Calculated properties

formula & space group & case & observed & method & remark & result \\
\hline
orthorhombic ordered Mg$_{0.8}$Zn$_{0.2}$O & No. 71 & (001) surface, 14.8 Å film & - & PBEsol+D3(BJ) & - & specific surface energy 3.06 J/m2 \\
ZrSnSe4 & P-3m1 & neutral Se vacancy (next to 3 Sn), 24-atom cell, from the pure elements & - & PET-MAD-S 1.6+D3(BJ) (machine-learned potential) & - & formation energy 1.67 eV \\
Ga2AlPAs2 & P3m1 & - & - & GGA-PBEsol & - & cell parameter a 3.957 Å; c 9.688 Å; crystal density 4.391 g/cm3; average nearest-neighbor distance 2.406 Å; min. internuclear distance 2.369 Å \\
monoclinic ordered AlAs$_{0.5}$P$_{0.5}$ & No. 11 & - & - & HSE & - & computed band gap 0.96 eV \\
rock-salt CaTe & Fm-3m & (110) surface, 11.1 Å film & bulk CaTe (Fm-3m): optical gap = 4.1 eV & WC & - & computed band gap 1.24 eV \\
monoclinic GaIn$_{4}$As$_{2}$Sb$_{3}$ & No. 8 & (010) surface, 4.4 Å film & - & PBEsol+D3 & doubtful: it includes the strain energy of another functional's geometry & specific surface energy 0.54 J/m2 \\
B-Ta$_{2}$O$_{5}$ & No. 15 & neutral oxygen vacancy (site 2 of 3), 28-atom cell & - & mBJ & - & net magnetic moment of the simulation cell (spin only) 0.000 Bohr magnetons; largest local magnetic moment (spin contribution) 0.000 Bohr magnetons \\
orthorhombic IrCaS$_{2}$O & No. 63 & - & - & SevenNet-l3i5 (machine-learned potential) & - & K$_{0}$ 75 GPa \\
tetragonal CuAl & No. 123 & - & CuAl (C2/m): volume = 14.03 Å³/atom (diffraction) & GGA-PBEsol & - & mean atomic volume 13.1 Å^3/atom \\
cubic ZnCoRuGe & No. 216 & (110) surface, 8.2 Å film & - & GGA-PBEsol & - & electronic density of states near the Fermi level (within about 0.2 eV) 0.924 states/eV per atom \\
rhombohedral ordered Sc$_{0.75}$Al$_{0.25}$N & No. 166 & (11-20) surface, 6.3 Å film & - & GGA-PBE & - & average nearest-neighbor distance 2.007 Å; film thickness measured between the outermost atomic centers 4.643 Å; min. internuclear distance 1.886 Å \\
monoclinic Sn$_{4}$S$_{5}$Te$_{2}$Se & No. 8 & - & - & GGA-PBEsol & - & heat of formation -0.31 eV/atom \\